PBE predicts that NbTa2O6 in P-3m1 (-2.4% biaxial strain in the (0001) plane) has a wavenumber of the lowest-lying optical phonon at the Brillouin zone centre (negative if imaginary) of -322.5 cm-1. Experiment gives ScAs (Fm-3m) a band gap of 0 eV (metallic, no gap). PW91 predicts that rocksalt ScAs has a calculated E$_{g}$ of 0.00 eV. r2SCAN predicts that WMoSeTe3 in P3m1 (+2.25% shear strain between [11-20] and [1-100]) has a calculated E$_{g}$ of 0.76 eV. PBEsol gives ZnSnPAs in I2$_{1}$2$_{1}$2$_{1}$, orthorhombic a volume per atom of 23.6 Å^3/atom. EAM (force field) gives NiAgAl$_{3}$ intermetallic in P3m1, trigonal ((0001) in-plane biaxial strain of +3.6%) a volume per atom of 17.6 Å^3/atom. PBEsol gives vanadium titanium silicide (VTiSi$_{2}$) in Cmmm, orthorhombic (uniaxial strain ε = -1.5% along [001]) a volume per atom of 13.3 Å^3/atom. r²SCAN+rVV10 predicts that Si5C4Ge in R3m has a density of states within about 0.2 eV of the Fermi energy of 0.167 states/eV per atom. PET-MAD-S 1.6 (machine-learned potential) gives scandium tantalum phosphide (ScTaP$_{2}$) in P-3m1, trigonal a volume per atom of 17.5 Å^3/atom. MACE-MPA-0 (machine-learned potential) predicts that strontium lanthanum gallium oxide (SrLaGaO$_{4}$) in I4mm, tetragonal has a volume per atom of 13.6 Å^3/atom. PBE+D3 predicts that NaAgClBr in R3m, rhombohedral has a wavenumber of the lowest-lying optical phonon at the Brillouin zone centre (negative if imaginary) of 68.42 cm-1. GLLB-SC predicts that SnGeN$_{2}$ in Ima2, orthorhombic has a calculated direct band gap of 1.994 eV. MACE-MPA-0 (machine-learned potential) gives Fe$_{3}$Co$_{2}$Mn intermetallic in Cmmm, orthorhombic an E$_{f}$ of 0.03 eV per atom. PBE predicts that CoNi3Si8 in Pmmm (+1% biaxial strain in the (001) plane) has a density of states within about 0.4 eV of the Fermi energy of 0.224 states/eV per atom, a strain energy per atom of 2.125 meV atom⁻¹ and an average in-plane stress (σ$_{xx}$ + σ$_{yy}$)/2 (tensile > 0) of 2.672 GPa. As measured, unstrained Pd2Si (P-62m) has a band gap of 0 eV (a metal, no gap). PBE predicts that palladium silicide (Pd$_{2}$Si) in Fm-3m, cubic (under biaxial strain of +1.5% in the (001) plane, other dimensions fixed) has a calculated E$_{g}$ of 0.00 eV. MACE-MPA-0 (machine-learned potential) gives tantalum niobium silicide (Ta$_{2}$NbSi$_{6}$) in C222, orthorhombic a volume per atom of 14.5 Å^3/atom. PBEsol predicts that cadmium zinc oxide (CdZn$_{2}$O$_{3}$) in I-4m2, tetragonal ((001) in-plane biaxial strain of -0.75%) has a wavenumber of the lowest-lying optical phonon at the Brillouin zone centre (negative if imaginary) of 73.17 cm-1. PBE predicts that a sheet of InGaS2 (-1% biaxial strain in its plane) (remark: doubtful) has an ionization potential of 6.27 eV. PBEsol gives barium iron niobium oxide (Ba$_{2}$FeNbO$_{6}$) in P4/mmm, tetragonal (remark: not the ground state) a density of states within about 0.2 eV of the Fermi energy of 0.258 states/eV per atom, a spin polarization near E$_{F}$ of -44.21 % and a maximum local spin moment of 3.317 μ_B. PBEsol gives scandium niobium oxide (ScNbO$_{4}$) in P-4m2, tetragonal an orientationally averaged effective hole mass (harmonic average) of 1.336 mₑ. PBE gives MgLaScO4 in I4mm (on the lattice of MgLaLuO4) an average nearest-neighbor distance of 1.994 Å and an average of the 5 shortest interatomic distances from the Sc site of 2.356 Å. r2SCAN gives zinc cadmium tungsten nitride (ZnCd$_{2}$WN$_{4}$) in Pc, monoclinic (under biaxial strain of +1.5% in the (001) plane, other dimensions fixed) (remark: doubtful) a strain energy per atom of 5.707 meV atom⁻¹. PBEsol predicts that NiAg$_{2}$Al$_{3}$ intermetallic in P4/mmm, tetragonal has a density of states within about 0.2 eV of the Fermi energy of 0.238 states/eV per atom. r2SCAN predicts that Ge2Si in I4/mmm has a volume per atom of 18.9 Å^3/atom. HSE06 predicts that lithium iron cobalt oxide (Li$_{2}$FeCoO$_{4}$) in P2/m, monoclinic has a maximum local spin moment of 4.011 μ_B. PET-OMat-S (machine-learned potential) gives MnFe$_{2}$Ni$_{3}$ intermetallic in Pmmm, orthorhombic ((100) in-plane biaxial strain of -0.75%) a strain energy per atom of 1.285 meV atom⁻¹ and an average in-plane stress (σ$_{xx}$ + σ$_{yy}$)/2 (tensile > 0) of -2.481 GPa. PBEsol predicts that BaCaTi2O6 in Pm (at 4 GPa) has a cell parameter a of 3.870 Å, a b-axis length of 5.517 Å, a lattice parameter c of 5.547 Å, a density ρ of 5.176 g/cm3, an average nearest-neighbor distance of 2.030 Å and a smallest first-neighbour distance of titanium of 1.864 Å. PBEsol gives strontium hafnium titanium oxide (Sr$_{2}$HfTiO$_{6}$) in Amm2, orthorhombic ((001) in-plane biaxial strain of +2%) (remark: doubtful) an orientationally averaged effective hole mass (harmonic average) of 1.473 mₑ. PBE gives Cd$_{2}$ZnSTe$_{2}$ in P3m1, trigonal a volume per atom of 30.7 Å^3/atom. PBE predicts that monoclinic LiYO$_{2}$ ((001) in-plane biaxial strain of -2.4%) (remark: doubtful) has an orientationally averaged effective hole mass (harmonic average) of 1.403 mₑ. LDA predicts that calcium lithium silicide (CaLi$_{2}$Si$_{2}$) in I4/mmm, tetragonal (at 6 GPa) has a volume per atom of 16.3 Å^3/atom. PBE predicts that a 2D sheet of Fe$_{4}$Se$_{3}$Te (remark: doubtful) has a density of states within about 0.2 eV of the Fermi energy of 0.807 states/eV per atom. PBE+D3(BJ) gives Sn$_{2}$S$_{2}$SeTe in P3m1, trigonal (+1.12% [11-20]/[1-100] shear strain) an average nearest-neighbor distance of 2.689 Å, a smallest first-neighbour distance of tellurium of 2.919 Å and a distance from Te to its farthest first-shell neighbor of 2.923 Å.